CsCl-type cesium fluoride (space group Pm-3m); GW (G₀W₀@LDA); theoretical band gap: 9.16 eV [experiment: CsF (Fm-3m): band gap = 9.9 eV]
TaSn3S7Se (space group P3m1); r2SCAN+rVV10; volume per atom: 22.7 A^3/atom
alpha-silicon nitride, -1% equibiaxial strain in (0001); GFN1-xTB (tight binding); theoretical band gap: 4.96 eV [experiment: unstrained Si3N4 (P31c): optical gap = 5.6 eV (powder, diffuse reflectance edge)]
NbVO5 (space group Pnma), +3.6% equibiaxial strain in (001); MACE-MPA-0+D3(BJ) (machine-learned potential); E_strained − E_unstrained: 19.23 meV/atom; average in-plane stress (tensile positive): 4.949 GPa
perovskite sodium zinc fluoride, +3% equibiaxial strain in (001); DFT (PBEsol); E_strained − E_unstrained: 7.478 meV/atom; average in-plane stress (tensile positive): 3.471 GPa
Ni6Ge2P (space group P-62m), +2% equibiaxial strain in (0001); DFT (PBEsol); DOS near EF (about ±0.2 eV): 0.218 states/eV per atom; E_strained − E_unstrained: 3.932 meV/atom; average in-plane stress (tensile positive): 2.244 GPa
Si2CGe (space group P3m1), -1.5% biaxial strain in the (0001) plane; PET-OMAD-S (machine-learned potential); E_strained − E_unstrained: 3.307 meV/atom; average in-plane stress (tensile positive): -2.445 GPa
ordered Ge0.25Si0.75O2 (space group C2); DFT (PBEsol); conduction-band effective mass: 0.59 m0